Simulation summary

Calculations on O₂₁Sc₄Si₆Y₂ (C2) with fully quasi-harmonic phonons in HSE06 (with r2SCAN's k-mesh correction) yield an α_V/3 (300 K, full QHA, HSE06) of 3.1 ppm/°C.
Calculations on C₅Li (C2/m) (spin-orbit: if heavy) with anisotropic Eliashberg theory in r2SCAN yield an anisotropic Eliashberg Tc with the r2SCAN functional (incl. SOC correction, if any) of 1.4 K.
Calculations on Al₂BiMo₂O₁₂Sm (Pc) with Boltzmann equation in the hybrid HSE06 yield a coherence (tunnelling) conductivity normalised to total κ_L at room temperature (HSE06 + BTE) of 22.50 %, a κ_L anisotropy (max/min) at room temperature from the HSE06 phonon BTE of 1.33, a min. principal κ_L (300 K, BTE, HSE06) of 2.72 W/m-K, a mode-averaged phonon linewidth normalized by frequency at room temperature with the HSE06 hybrid functional of 2.3 % and a directionally averaged HSE06 κ_L at room temperature of 3.07 W/m-K.
With hybrid DFT (HSE06), we obtain for BaBiKO₇U (Imma) a computed direct gap E_g^dir of 2.67 eV, a mass density of 6.88 g/cc and an energy relative to competing phases of 19 meV per atom.
With r2SCAN+rVV10, we obtain for ordered Rb₂Te₁.₅S₁.₅ (P1) a mass density of 4.00 g/cc, an energy relative to competing phases of 18 meV per atom and a crystal binding energy relative to isolated atoms of 2.95 eV per atom.
Calculations on Bi₂Pd (I4/mmm) with optB86b-vdW yield a volume of 25 Å³/atom. Experiment gives it a volume of 24.46 Å³/atom (diffraction).
Calculations on AsO₆Sb₃ (P2₁) with r2SCAN+rVV10 yield a total magnetic moment per atom of 0.0 μB/atom.
Calculations on GeH₂K₂ (P1̄) with DFT (r2SCAN) yield a mass density of 1.60 g/cc, an energy relative to competing phases of 139 meV per atom, a crystal binding energy relative to isolated atoms of 2.17 eV per atom and a density of states at the Fermi level of 0.22 per eV per atom.
Calculations on NZr (P6₃/mmc) with DFT (PBEsol) yield a mass density of 7.41 g/cc, an energy relative to competing phases of 50 meV per atom and a density of states at the Fermi level of 0.26 per eV per atom. Experimentally, NZr (Fm-3m) has a density of 7.1 g/cm³ (listed as bulk density).
With hybrid DFT (HSE06), we obtain for BaInO₆SbSr (R3) a computed direct gap E_g^dir of 3.27 eV, a mass density of 6.72 g/cc and an energy relative to competing phases of 15 meV per atom.
Calculations on HfOS (Pnma) with r2SCAN+rVV10 yield a bulk modulus B of 121 GPa.
Calculations on stannite Ag₂GeS₄Zn(102) surface with DFT (r2SCAN) yield a surface energy of 0.5 J/m².